Simulation summary

| Formula | Symmetry | System | Functional | Remark | Result | experimental value |
|---|---|---|---|---|---|---|
| Zr2Nb4C3N3 | No. 156 | +1.2% equibiaxial strain in (10-10) | PBEsol | - | density of electronic states g(E) within roughly 0.4 eV on either side of the Fermi level 0.311 states/eV per atom | - |
| iron chromium sulfide (FeCr2S4) | No. 227 | - | LDA | - | density of electronic states g(E) within roughly 0.4 eV on either side of the Fermi level 0.654 states/eV per atom; spin polarization ratio near the Fermi energy 67.54 %; largest on-site spin moment 2.578 μ_B | ordered moment 3.69 μB (for Fe, at 4 K, by neutron diffraction, on a powder) |
| HfTa4NbC6 | No. 156 | -1.2% [11-20] uniaxial strain | PBEsol | - | density of electronic states g(E) within roughly 0.4 eV on either side of the Fermi level 0.299 states/eV per atom; E_strain 2.646 meV per atom; σ (uniaxial, tension positive) -6.230 GPa | - |
| Nb2C | Pnma | +1.5% biaxial strain in the (001) plane | LDA | - | density of electronic states g(E) within roughly 0.4 eV on either side of the Fermi level 0.487 states/eV per atom | - |
| LiV2O4 | No. 227 | -0.75% equibiaxial strain in (001) | PBEsol | - | density of electronic states g(E) within roughly 0.4 eV on either side of the Fermi level 0.614 states/eV per atom; spin polarization ratio near the Fermi energy 67.39 %; largest on-site spin moment 0.985 μ_B; E_strain 0.810 meV per atom; avg. in-plane stress (+ = tension) -1.709 GPa | - |
| CuO | Fm-3m | - | PBE | - | density of electronic states g(E) within roughly 0.4 eV on either side of the Fermi level 0.766 states/eV per atom; maximum zone-centre vibrational frequency of the computational cell 365.9 1/cm | - |
| LuMn4Al8 | I4/mmm | +3.6% shear strain between [110] and [001] | PBEsol | - | density of electronic states g(E) within roughly 0.4 eV on either side of the Fermi level 0.666 states/eV per atom; E_strain 4.879 meV per atom; shear stress component 3.078 GPa | - |
| LuPtBi | No. 129 | - | optB86b-vdW | doubtful | density of electronic states g(E) within roughly 0.4 eV on either side of the Fermi level 0.389 states/eV per atom | - |
| HfNb3S8 | C2/m | - | PBE | - | density of electronic states g(E) within roughly 0.4 eV on either side of the Fermi level 0.456 states/eV per atom | - |
| Ti5V3Si8 | Cmmm | +2% uniaxial strain along [001] | r²SCAN | - | density of electronic states g(E) within roughly 0.4 eV on either side of the Fermi level 0.644 states/eV per atom | - |
| WTaAl2 | No. 156 | - | LDA | - | density of electronic states g(E) within roughly 0.4 eV on either side of the Fermi level 0.698 states/eV per atom | - |
| T2-Mo5B2Si | - | - | PBEsol | - | density of electronic states g(E) within roughly 0.4 eV on either side of the Fermi level 0.622 states/eV per atom | - |
| Hf6AlSiC4 | No. 187 | - | revPBE | - | density of electronic states g(E) within roughly 0.4 eV on either side of the Fermi level 0.266 states/eV per atom | - |
| MoSi2C3 | No. 156 | +1.5% equibiaxial strain in (0001) | r²SCAN | - | density of electronic states g(E) within roughly 0.4 eV on either side of the Fermi level 0.323 states/eV per atom | - |
| L12 MnZn3 | No. 221 | spin polarisation off | RPBE | doubtful | density of electronic states g(E) within roughly 0.4 eV on either side of the Fermi level 0.918 states/eV per atom | - |
| Ti5Ga4 | No. 193 | +3% [0001] uniaxial strain | LDA (VWN) | - | density of electronic states g(E) within roughly 0.4 eV on either side of the Fermi level 1.121 states/eV per atom | - |